GeSi3 in P3m1 | DFT (PBEsol) (remark: without LO-TO splitting) | highest phonon wavenumber at q = 0 (without LO–TO splitting): 490 1/cm; vs observed: Si0.75Ge0.25 (diamond-type random alloy, Fd-3m): highest zone-centre phonon 502 cm⁻¹ (film, 300 K, Raman scattering)
epsilon-FeSi | DFT (PBEsol) (remark: without LO-TO splitting) | highest phonon wavenumber at q = 0 (without LO–TO splitting): 482 1/cm; vs observed: highest zone-centre phonon 436 cm⁻¹ (cubic B20, Raman scattering)
NaInS2 in R-3m, #166 | DFT-LDA (remark: without LO-TO splitting) | highest phonon wavenumber at q = 0 (without LO–TO splitting): 292 1/cm; vs observed: NaInS2 (rhombohedral layered, R-3m): highest zone-centre phonon 293 cm⁻¹ (film, 300 K, Raman)
AlB2-type ScB2 in P6/mmm, at 15 GPa | PET-OMAD-S (machine-learned potential) (remark: without LO-TO splitting) | highest phonon wavenumber at q = 0 (without LO–TO splitting): 852 1/cm